DFT results

Compound; Space group; Case; Theory; Formation enthalpy [eV per atom]; experiment
Li3MgPt2; Fmmm; -; r2SCAN+rVV10; -0.55; -
Co8Ni23In; P4/mmm; -; r2SCAN; 0.04; -
TiGa4C4; P-3m1; -; r2SCAN; 0.20; -
LiWO2(AsO4); Pna21; -; r2SCAN; -1.94; -
TeSeO4; Cc; -; r2SCAN+rVV10; -0.95; -
1T-TiSe2; -; -; r2SCAN+rVV10; -1.30; -
KNbO3; Pm-3m; -; r2SCAN; -2.77; KNbO3 (orthorhombic perovskite, Amm2): formation enthalpy -1336 kJ/mol (powder, 298 K, oxide melt solution calorimetry with thermochemical cycle)
Cu2SiTe2Se; Cmc21; -; r2SCAN; -0.16; -
AgCuZnSiTe4; I-4; -; r2SCAN+rVV10; -0.21; -
VMo2O6; P42/mnm; -; r2SCAN; -2.27; -
NiGa2Se4; I-4; no spin; r2SCAN; -0.48; -
CuCd2AlTe4; Pmn21; -; r2SCAN+rVV10; -0.45; -
BaCrF5; P212121; -; r2SCAN+U; -3.62; -
Tb4Ir7Ge6; Im-3m; -; r2SCAN; -0.95; -
YIrO4; P2/c; -; r2SCAN; -2.04; -
GdCoAl5; P4/mmm; -; r2SCAN; -0.44; -